Simulation summary

ScZnIn2 in P4/mmm
functional: r2SCAN
a: 4.359 Å
length of lattice vector c: 4.277 Å
ρ_calc: 6.947 g/cm^3
average distance from each atom to its closest neighbor: 3.053 Å

ScAl6BN8 in P3m1
functional: rev-vdW-DF2
harmonic average of the effective mass of holes over crystal directions: 1.011 m_0

Al13C2 in R-3m
functional: HSE06
calculated electronic band gap: 0.00 eV

MnOs6Ga in P-6m2
functional: optB88-vdW
D(E) averaged from about 0.2 eV below to about 0.2 eV above E_F: 1.070 states/eV per atom

Cr2GeN in P63/mmc, lattice fixed to that of Ti2GeN
functional: HSE06
calculated electronic band gap: 0.00 eV

Sn5Si10C in P3m1
functional: r2SCAN
a: 3.969 Å
length of lattice vector c: 26.74 Å
ρ_calc: 4.035 g/cm^3
average distance from each atom to its closest neighbor: 2.384 Å

SrO in P63/mmc
functional: PBEsol
V/N: 16.6 Å^3/atom
measured: SrO (Fm-3m): volume 14.99 Å³/atom (diffraction)

Li2CuSbS4 in Pc
functional: rSCAN
remark: doubtful: it includes the strain energy of another functional's geometry
E_f: -0.78 eV atom⁻¹

BaBi2Al2O7 in R32, -1% axial strain in the [0001] direction
functional: PBEsol
V/N: 17.5 Å^3/atom

U2PN2 in P-3m1
functional: HSE12
remark: doubtful
V/N: 16.6 Å^3/atom

Ga3Al5N7P in P3m1
functional: r2SCAN
reflectivity R(λ = 589 nm): 14.62 %
RI at 589 nm: 2.234
extinction coefficient at 589 nm: 0.089
RI at 193 nm: 2.614
extinction coefficient at 193 nm: 1.316

Mo2Rh3 in I4/mmm
functional: PET-OMat-S (machine-learned potential)
V/N: 15.0 Å^3/atom

SrCaZr2O6 in P4/mmm
functional: r2SCAN
E_f: -3.52 eV atom⁻¹

NaCrTe2 in P-3m1
functional: LDA
E_f: -0.45 eV atom⁻¹

IrPd2 in I4/mmm, at 4 GPa
functional: WC
D(E) averaged from about 0.2 eV below to about 0.2 eV above E_F: 1.757 states/eV per atom
mean Fermi velocity ⟨v_F⟩: 3.240 10⁵ m/s

Cd2HgS3 in Imm2
functional: GAM
V/N: 27.4 Å^3/atom